Calculations on lithium cobalt phosphate(100) surface [I-4] (4.8 Å slab) with PBEsol (remark: doubtful) yield a theoretical band gap E_g of 0.45 eV. Experimentally, bulk LiCoPO4 (Pnma) has an optical gap of 4.6 eV (powder, main absorption edge in diffuse reflectance).